Simulation summary

| Crystal | Space group | System | Theory | Remark | Volume [Å³ per atom] | measured |
|---|---|---|---|---|---|---|
| Ni-Mn compound NiMn | R-3m | - | PET-OMat-S (machine-learned potential) | - | 11 | NiMn (P4/mmm): volume 11.89 Å³/atom (diffraction) |
| Mn-Au compound MnAu4 | C2/m | - | CHGNet 0.3.0 (machine-learned potential) | not the ground state | 17 | - |
| MgZn3S2Se2 | Pm | - | GGA-PBEsol | - | 22 | - |
| RbAg3Te2 | P-3m1 | - | r2SCAN+D4 | - | 35 | RbAg3Te2 (C2/m): volume 28.47 Å³/atom (diffraction) |
| SrAg2S2 (strontium silver sulfide) | I41/amd | -2% uniaxial strain along [110] | HSE | - | 24 | - |
| CaS2 (calcium sulfide) | Immm | - | HSE | - | 24 | - |
| 2H-WS2 | P63/mmc | +1.5% biaxial strain in the (0001) plane | DFT-LDA | - | 18 | unstrained WS2 (P63/mmc): volume 17.68 Å³/atom (diffraction) |
| K2RbYI6 (potassium rubidium yttrium iodide) | R3 | - | PET-MAD-S 1.6 (machine-learned potential) | - | 49 | - |
| NaRhTe2 (sodium rhodium telluride) | R-3m | - | r²SCAN | - | 25 | - |
| Mo-Ir-Rh compound Mo2IrRh | P4/mmm | +2.4% biaxial strain in the (001) plane | r2SCAN-L | - | 15 | - |
| Ti-Al compound Ti5Al2 | C2/m | at 3 GPa | r²SCAN | - | 16 | - |
| Zr-Rh-Ag compound ZrRh2Ag | P4/mmm | - | r²SCAN | - | 16 | - |
| BaHBrCl | Pm | at 2 GPa | SevenNet-l3i5 (machine-learned potential) | - | 26 | - |
| PdNi2InSb | P3m1 | at 10 GPa | r2SCAN+rVV10 | - | 15 | - |
| α-MgCl2 | R-3m | - | rVV10 | - | 22 | volume 21.88 Å³/atom (diffraction) |
| LaCu2BiO2Se2 | P4mm | +1% biaxial strain in the (100) plane | HSE | - | 18 | - |
| BaYSe2F | P4/mmm | - | PET-MAD-S 1.6 (machine-learned potential) | - | 27 | - |
| Hf2ZrTi3N6 (hafnium zirconium titanium nitride) | C2/m | at 6 GPa | GGA-PBEsol | - | 10 | - |
| FrAg3S2 (francium silver sulfide) | P-3m1 | - | TM | doubtful: it relaxed to a cell whose proportions differ from the given one's by over 8% | 29 | - |
| Zr3CN2 | P-62m | - | r2SCAN+D3(BJ)-ATM | - | 13 | - |
| ordered In0.25Ga0.75P | Pmm2 | - | r2SCAN+D4 | - | 21 | - |
| Cd4ZnSeTe4 | I-4m2 | - | Stillinger-Weber (force field) | - | 31 | - |
| Y6NbSe12 (yttrium niobium selenide) | R-3 | - | GGA-PBEsol | - | 26 | - |
| Zn4S2SeTe | R3m | - | HSE | - | 23 | - |